DFT results

Formula & Space group & Case & Theory & Remark & Result & experiment \\
\hline
AgGaSeTe & Cc & -2.4% biaxial strain in the (001) plane & PW91 & - & electron band mass 0.04 mₑ & - \\
ordered In0.25Ga0.75P & R3m & - & GFN1-xTB (tight binding) & - & cell volume per atom 23.2 Å3/atom & - \\
CdB2HfO6 & R-3 & at 1.5 GPa & DFT (PBEsol) & - & cell volume per atom 10.7 Å3/atom & - \\
ordered Sn0.5Ge0.5O2 & - & two-dimensional (2D) nanosheet, -1.6% uniaxial strain along a shortest lattice vector & DFT (PBE) & - & energy relative to the unstrained structure 2.962 meV per atom; uniaxial membrane stress (negative in compression) -2.059 N/m & - \\
Zn4Te3O & Cm & - & DFT (PBEsol) & - & mass density 5.647 g/cm3; average distance from each atom to its closest neighbor 2.295 angstrom; cell parameter a 13.72 angstrom; cell parameter along the b axis 4.168 angstrom; c lattice constant 7.618 angstrom; lattice angle β of the conventional cell 116.9 ° & - \\
T′-phase lanthanum cuprate & - & - & DFT (PBEsol) & - & cell parameter a 3.963 angstrom; c lattice constant 12.51 angstrom; mass density 6.852 g/cm3; average distance from each atom to its closest neighbor 2.195 angstrom; minimum first-shell coordination distance d_min of La 2.355 angstrom; maximum first-shell bond length around lanthanum 2.355 angstrom & a = 3.77, c = 13.25 Å (K2NiF4 type); La2CuO4 (Cmce): density = 7.03 g/cm³ (single crystal, annealed in N2) \\
GaAlAsSb & R3m & -2% biaxial strain in the (10-10) plane & DFT (PBEsol) & without LO-TO splitting & highest optical phonon frequency at Γ 337 cm⁻¹ & - \\
LuSi2NbO8 & I-4m2 & - & DFT (PBEsol) & - & elastic tensor component C13 139.9 GPa; elastic tensor component C33 482.0 GPa; elastic tensor component C44 99.62 GPa; Poisson's ratio (Voigt–Reuss–Hill average) 0.297; longitudinal sound velocity v_l (polycrystalline) 7.822 km s⁻¹; polycrystalline shear wave velocity 4.206 km s⁻¹ & - \\
Li2CrNiO4 (lithium chromium nickel oxide) & Imma & - & PBE+U & - & E_f -1.98 eV per atom & - \\
MnBi2Se4 & - & sheet & DFT (PBEsol) & - & lowest zone-centre optic mode frequency (negative when imaginary) 29.08 cm⁻¹ & - \\
Zr2Si3C3Sn2 & R3m & on the lattice of Pb2Si3C3Sn2 & rev-vdW-DF2 & - & calculated energy band gap 0.00 eV & - \\
InGaN2 & Cm & -0.5% uniaxial strain along [010] & DFT (PBEsol) & - & energy relative to the unstrained structure 0.232 meV per atom; σ (uniaxial, tension positive) -1.000 GPa & - \\
SnSi6C7 & R3m & -1.5% uniaxial strain along [11-20] & DFT (PBE) & - & calculated minimum direct band gap 2.231 eV & - \\
SnNbS2Se2 & P3m1 & - & TPSS & - & calculated energy band gap 0.00 eV & - \\
rock-salt NaBr & Fm-3m & +0.75% biaxial strain in the (111) plane & r2SCAN+D3(BJ) & - & calculated energy band gap 5.01 eV & unstrained NaBr (Fm-3m): band gap = 7.1 eV \\
Ti2MoVSi4 (titanium molybdenum vanadium silicide) & Pmm2 & -1.5% biaxial strain in the (010) plane & DFT (PBE) & - & near-Fermi-level density of states (DOS, window half-width ≈ 0.2 eV) 0.566 states/eV per atom; energy relative to the unstrained structure 4.966 meV per atom; average in-plane stress (tensile positive) -3.796 GPa & - \\
MgCdZnO3 & Cm & - & DFT (PBEsol) & - & minimum first-shell coordination distance d_min of O 1.964 angstrom; maximum first-shell bond length around oxygen 2.199 angstrom & - \\
AlB2-type molybdenum diboride & - & -3% biaxial strain in the (0001) plane, other dimensions held & BLYP & - & near-Fermi-level density of states (DOS, window half-width ≈ 0.2 eV) 0.525 states/eV per atom; ⟨v_F⟩ 6.111 10⁵ m/s; energy relative to the unstrained structure 38.24 meV per atom; average in-plane stress (tensile positive) -23.85 GPa & - \\
intermetallic Ni2Cu3 & C2/m & -2.4% biaxial strain in the (001) plane & PET-OMat-S (machine-learned potential) & - & cell volume per atom 11.0 Å3/atom & - \\
ordered Mg0.2Zn0.8O & Cm & +0.5% biaxial strain in the (100) plane & rigid-ion Morse (force field) & - & energy relative to the unstrained structure 0.317 meV per atom; average in-plane stress (tensile positive) 0.860 GPa & - \\
Li2CdSi (lithium cadmium silicide) & P-6m2 & - & DFT (r2SCAN) & - & near-Fermi-level density of states (DOS, window half-width ≈ 0.2 eV) 0.460 states/eV per atom; ⟨v_F⟩ 8.082 10⁵ m/s & - \\
ordered W0.5Mo0.5N & P-3m1 & -1% biaxial strain in the (11-20) plane & DFT (PBEsol) & - & cell volume per atom 9.7 Å3/atom & - \\
TiMoSe2Te2 & P-6m2 & +1.6% biaxial strain in the (0001) plane & DFT (LDA) & - & calculated energy band gap 0.00 eV & - \\
BaSrHf2O6 & P4/mmm & +2.4% shear strain between [110] and [001] & DFT (PBEsol) & doubtful & harmonic average of the effective mass of holes over crystal directions 1.215 mₑ & - \\